{"compound": "AgAu₄In intermetallic", "space_group": "C2/m, monoclinic", "method": "r²SCAN", "volume per atom [Å^3/atom]": 18.1}
{"compound": "thallium scandium nitride TlSc₄N₃", "space_group": "P6₃/mmc, hexagonal", "method": "r²SCAN", "E_form [eV atom⁻¹]": -1.74}
{"compound": "TmRh6Si4", "space_group": "P-6m2", "system": "(30-31) surface", "method": "r²SCAN", "surface energy [J/m2]": 2.15}
{"compound": "hafnium osmium silicide HfOsSi", "space_group": "Ima2, orthorhombic", "system": "(110) surface plane", "method": "r²SCAN", "surface energy [J/m2]": 2.71}
{"compound": "FeAg intermetallic", "space_group": "P4/mmm, tetragonal", "method": "r²SCAN", "volume per atom [Å^3/atom]": 14.9}
{"compound": "indium silicide In₃Si₂₃", "space_group": "Pm3̄n, cubic", "method": "r²SCAN", "width of the photon-energy interval showing hyperbolic behaviour [eV]": 0.00, "CIELAB chroma C*ab": 7, "CIE L*": 75.4, "color coordinate a*": -3, "CIELAB b*": -7, "smallest eigenvalue of the plasma frequency tensor [eV]": 2.32}
{"compound": "Mg₂Ge₂As₃P(100)", "space_group": "C2, monoclinic", "method": "r²SCAN", "surface energy [J/m2]": 0.82}
{"compound": "Mg₂InSbN₄", "space_group": "Pmn2₁, orthorhombic", "method": "r2SCAN+rVV10", "magnetic moment per atom [Bohr magnetons per atom]": 0.00}
{"compound": "In₃AsP₂(132)", "space_group": "Imm2, orthorhombic", "method": "r²SCAN", "surface energy [J/m2]": 0.67}
{"compound": "strontium aluminum oxide SrAl₂O₄", "space_group": "P2₁/c, monoclinic", "method": "HSE06", "magnetic moment per atom [Bohr magnetons per atom]": 0.00}
{"compound": "Cu3Au-type Ni₃In", "method": "r²SCAN", "incompressibility [GPa]": 173}
{"compound": "Sr6YMn(BO3)6", "space_group": "P-1", "system": "temperature: 300", "method": "HSE06", "HSE06-BTE ratio of four-phonon to total scattering for heat-conducting modes at room temperature [%]": 11.9, "thermal-conductivity-weighted median phonon mean free path at room temperature from HSE06 BTE calculations [nm]": 16.8}
{"compound": "titanium vanadium oxide TiV₂O₄", "space_group": "Imma, orthorhombic", "method": "r2SCAN+U", "E_form [eV atom⁻¹]": -2.63}
{"compound": "CdTe", "space_group": "F-43m", "system": "temperature: 300", "experimental value": "thermal conductivity = 6.3 W/(m K), thermal conductivity = 7.5 W/(m K) (300 K)", "method": "Boltzmann equation in PET-MAD, on a structure that the potential relaxed and DFT didn't", "κC/(κP + κC) at room temperature (phonon BTE, ML potential) [%]": 2.17, "4-phonon scattering normalised by total scattering for heat-transporting modes at room temperature (phonon Boltzmann equation, MLFF) [%]": 38.6, "phonon mean free path at 50% cumulative lattice thermal conductivity at room temperature (BTE, machine-learning potential) [nm]": 170.7, "lattice thermal conductivity κa at room temperature (Boltzmann transport, ML potential) [W m-1 K-1]": 5.41, "lattice thermal conductivity κb at room temperature from BTE calculations with an ML potential [W m-1 K-1]": 5.41, "lattice thermal conductivity along the c axis at room temperature (BTE, MLIP) [W m-1 K-1]": 5.41}
{"compound": "Cd3Zn2TeSe4", "space_group": "Imm2", "method": "derived from AMSET without the carriers' screening of phonons (r2SCAN's bands fitted to HSE06's, with spin-orbit coupling), and from the phonons' Boltzmann equation (r2SCAN+rVV10)", "n-type zT_max at 600 K with κ_lat extrapolated from 300 K": 0.165}
{"compound": "LaCoSiN", "space_group": "P4/nmm, tetragonal", "method": "r²SCAN", "ratio of the second-largest to the largest principal plasma energy": 0.93, "solar absorptance of a flat surface [%]": 63, "T_vis (daylight, 10 nm thick film) [%]": 44, "plasmonic FOM (−Re ε/Im ε) at 633 nm": 0.00, "reflectivity at 633 nm [%]": 34, "633 nm reflectivity contrast between light polarizations [points]": 1}
{"compound": "cadmium arsenide CdAs₂", "space_group": "I4₁22, tetragonal", "system": "carriers: holes", "method": "PBEsol, with HSE06's band energies", "p-type weighted mobility μp(md*/m0)^(3/2) [cm²/(V s)]": 54, "hole momentum relaxation time [fs]": 32, "magnitude of the thermoelectric power α for hole doping of 10¹⁸ cm⁻³ within that model [uV/K]": 460, "HSE06 valence-band density-of-states mass [m_e]": 0.70}
{"compound": "scandium niobium carbide ScNb₂C₃", "space_group": "Pnma, orthorhombic", "method": "r²SCAN", "volume per atom [Å^3/atom]": 11.5}
{"compound": "MgGeAs2", "space_group": "I-42d", "method": "r²SCAN", "κL along a at room temperature (BTE, r2SCAN) [W m-1 K-1]": 15.28, "lattice thermal conductivity along the b axis at room temperature (BTE, r2SCAN) [W m-1 K-1]": 15.28, "c-axis phonon thermal conductivity κph at room temperature (Boltzmann transport equation, r²SCAN meta-GGA) [W m-1 K-1]": 17.16, "phonon mean free path at which the normalized cumulative κL reaches 0.5 (BTE with r2SCAN, T = 300 K) [nm]": 171.3, "isotopically pure average lattice thermal conductivity at room temperature (r2SCAN, BTE) [W m-1 K-1]": 16.27, "r2SCAN four-phonon scattering fraction for heat-carrying modes at room temperature [%]": 9.5}
{"compound": "rubidium lithium molybdenum oxide RbLiMoO₄", "space_group": "Cc, monoclinic", "method": "r2SCAN+rVV10", "incompressibility [GPa]": 26}
{"compound": "NiO", "space_group": "Fm-3m", "experimental value": "refractive index = 2.37 (at 671 nm), size of the birefringence = 0.003 (at 590 nm, thin layer, single antiferromagnetic domain below Néel temperature, optic axis [111], approximate)", "method": "HSE06, on the structure from r2SCAN+U, of the electrons alone, at long wavelengths", "n_HSE06": 2.260, "Δn (HSE06)": 0.000}
{"compound": "Sc2NiPt", "space_group": "Fm-3m", "method": "r²SCAN", "volume per atom [Å^3/atom]": 16.7}
{"compound": "La3Ga5SnO14", "space_group": "P321", "method": "r²SCAN", "r2SCAN phonon thermal conductivity κph in the direction of best heat conduction at room temperature [W m-1 K-1]": 1.58}
{"compound": "zirconium aluminum silicide Zr₂AlSi", "space_group": "Amm2, orthorhombic", "method": "r²SCAN", "incompressibility [GPa]": 129}